Computed values

compound & symmetry & case & theory & remark & result & measured \\
\hline
HfAl2PbO6 & No. 123 & at 2 GPa & PET-OMat-S+D3(BJ) (machine-learned potential) & - & volume 10.1 Å³ per atom & - \\
BeZnO2 & I-42d & - & LDA (VWN) & - & calculated smallest direct gap 2.603 eV & - \\
tetragonal TiBaO3 & No. 99 & -1.2% uniaxial strain along [001] & SevenNet-0+D3(BJ) (machine-learned potential) & without LO-TO splitting & top optical phonon 529 cm⁻¹ & unstrained TiBaO3 (P4mm): highest zone-centre phonon = 515 cm⁻¹ (single crystal, Raman) \\
CuI & No. 160 & - & GFN1-xTB (tight binding) & - & calculated band gap 2.69 eV & CuI (F-43m): band gap = 3.0 eV (approximate) \\
ZrSnCaSrO6 & No. 216 & - & r²SCAN & - & volume 13.7 Å³ per atom & - \\
RuBiO3 & No. 161 & +1% biaxial strain in the (0001) plane & MACE-MPA-0 (machine-learned potential) & - & energy relative to the unstrained cell 1.703 meV/atom; mean in-plane stress, positive in tension 2.141 GPa & - \\
Sc2LuAlO6 & P-6m2 & at 16 GPa & DFT-LDA & - & volume 10.8 Å³ per atom & - \\
AlB3N4 & No. 44 & at 4 GPa & r²SCAN+rVV10 & - & volume 9.1 Å³ per atom & - \\